Simulation summary

Compound  Symmetry  System  experiment  Functional  Remark  Result
rhombohedral tungsten disulfide  -  2D slab, 3-layer  bulk WS2 (3R, R3m): smallest direct gap 2.06 eV (77 K, A exciton transition energy, exciton binding not added)  GW (G0W0 from r2SCAN)  -  calculated min. direct gap 2.474 eV
Ag₉Ga₂Sn₁₆  Cm  far configuration  -  PBEsol  -  electronic density of states near the Fermi level (within about 0.4 eV) 0.395 states/eV per atom
M-type gadolinium tantalate  C2/c  Nb-on-Ta substitution (Nb_{Ta}), 1 out of 4  -  CAM-B3LYP  -  calculated widest gap in the density of states around E_F 8.649 eV; calculated energy gap between occupied and unoccupied states 8.649 eV; total spin moment per cell 28 Bohr magnetons; largest on-site spin moment 6.937 Bohr magnetons
MgCdS₂  R3m  (11-20) surface plane, 8.1 Å thick film  -  HSE06  -  calculated band gap 3.3 eV
Ta₂NbWCo₈  P3m1  neutral W-on-Ta antisite (W_{Ta}) (next to 12 Co, 3 Ta and 1 W), 36-site supercell  -  HSE06  doubtful: the cells may be in different spin or electronic states, so their differences needn't come from the stated change  electronic density of states near the Fermi level (within about 0.4 eV) 0.493 states/eV per atom; spin polarisation in the vicinity of the Fermi level -4.74 %; total spin moment per cell 54.91 Bohr magnetons; largest on-site spin moment 2.235 Bohr magnetons
Sn₄Ge₄SSe₇  Pm  neutral Sn vacancy (V_{Sn}) (site 2 of 3), 32-site supercell  -  HSE06  -  calculated widest gap in the density of states around E_F 0.557 eV; calculated energy gap between occupied and unoccupied states 0.557 eV
Sc₁₀Ge₃Te₃  P31m  -  -  r2SCAN  -  lattice constant a 8.218 Å; cell parameter along the c axis 5.824 Å
Sc₂RhGeSi  C2/m  (010) surface plane, 8.0 Å thick film  -  r2SCAN  -  electronic density of states near the Fermi level (within about 0.2 eV) 0.787 states/eV per atom
ZnIn₂S₂Se₂  P1  As-on-Se substitution (As_{Se}) (site 2 of 2), 1 out of 10  -  r2SCAN  -  lattice constant a 5.615 Å; unit-cell parameter b 5.646 Å; cell parameter along the c axis 6.882 Å; doped-site bond distance d_avg, averaged over the 3 nearest neighbours 2.557 Å; relative change in volume per atom 0.258 %
TaZn7  Fm-3m  -  -  r2SCAN+SOC  -  electronic density of states near the Fermi level (within about 0.4 eV) 0.292 states/eV per atom
Sn2O3  R-3  sheet, 1 layer  -  optB86b-vdW  -  calculated band gap 3.0 eV
Zn₂Si₂PSb₃  C2  -  -  PBEsol+D3(BJ)  -  average volume per atom 24 Å³ per atom
Ag₃SF₂  C2/m  Br-on-S substitution (Br_{S}), 1 out of 5  -  r2SCAN  doubtful: it includes the strain energy of another functional's geometry  ΔE_sub -0.5 eV
Sr₄SbP₂  I-42d  neutral Xe interstitial (Xeᵢ), 28 atoms per supercell, pure elements as reference  -  MACE-MPA-0 (machine-learned potential)  doubtful: the cells may differ in a second way, such as a distortion that only some of them made, so their differences needn't come from the stated change  E_f -0.3 eV
HfPdGa2  Pnma  -  -  r2SCAN+SOC  -  calculated band gap 0.0 eV
Al2VO5  Cmcm  -  -  PET-OMat-S (machine-learned potential)  -  average volume per atom 10 Å³ per atom
CoPd₃  P4/mmm  -  CoPd3 (alloy, Fm-3m): ordered moment 2 μB (for Co, neutron diffuse scattering)  r2SCAN  doubtful: the cells may be in different spin or electronic states, so their differences needn't come from the stated change  electronic density of states near the Fermi level (within about 0.4 eV) 0.951 states/eV per atom; spin polarisation in the vicinity of the Fermi level -53.22 %; largest on-site spin moment 2.273 Bohr magnetons
Pb₅Sn₃S₄Se₄  Pmm2  -  -  optPBE-vdW  -  formation energy -0.6 eV per atom
Zr₂Co₂Ni  Immm  -  -  r2SCAN  -  average volume per atom 15 Å³ per atom
Hf₄SSe₆Te  P3m1  -  -  HSE03  -  electronic density of states near the Fermi level (within about 0.4 eV) 0.111 states/eV per atom
Ti₃Nb₃Ge₂Si  P31m  neutral Ti vacancy (V_{Ti}), 27-site supercell  -  r2SCAN  -  electronic density of states near the Fermi level (within about 0.4 eV) 0.431 states/eV per atom
Si3Ge2Sn  P1  neutral Si vacancy (site 4 of 6), 48-atom cell  -  r2SCAN  -  maximum atomic displacement in the host lattice 2.259 Å
NiAs-type aluminum phosphide  P6₃/mmc  (11-20) surface plane, 5.4 Å thick film  bulk AlP (F-43m): band gap 2.45 eV (300 K)  HSE06  -  calculated band gap 0.0 eV
Mg2Ga  P63/mmc  (10-10) surface, 10.8 Å film  -  PBEsol+D3(BJ)  -  calculated band gap 0.0 eV
MgCd2SSe2  Cmc21  (010) surface, 10.9 Å film  -  HSE06  -  calculated band gap 2.6 eV
HfS₂ (hafnium disulfide)  -  2D slab  -  sX-LDA  -  electron affinity χ 5.4 eV
SrFeN2  -  (110) film, about 9 Å thick (on the ordered crystal's own axes), with As for the outermost N  -  PBEsol  -  electronic density of states near the Fermi level (within about 0.2 eV) 0.554 states/eV per atom
Ta3Ni  Pm-3n  Fe substituting for Ni, 1 in 8  -  HSE06  -  ΔE_sub 1.2 eV
CsBH₄ (caesium borohydride)  F-43m  (001) surface plane, 14.4 Å thick film  -  r2SCAN  -  valence band maximum below the vacuum level 6.7 eV
ZnGa2Se4  P-42m  Cd substituting for Zn, 16.7% Cd  undoped ZnGa2Se4 (phase not stated): band gap 2.2 eV (298 K, approximate; structure uncertain)  DD-PBE0  -  calculated widest gap in the density of states around E_F 2.137 eV; calculated energy gap between occupied and unoccupied states 2.137 eV
Ti₆TaSiC₄  P-6m2  neutral Ta vacancy (V_{Ta}), 48 atoms per supercell, pure elements as reference  -  PET-OMat-S (machine-learned potential)  -  E_f 2.0 eV
Y₂InAlN₄  Pm  neutral Al vacancy (V_{Al}), 32-site supercell  -  r2SCAN+D3(BJ)-ATM  -  total spin moment per cell 3 Bohr magnetons; largest on-site spin moment 0.618 Bohr magnetons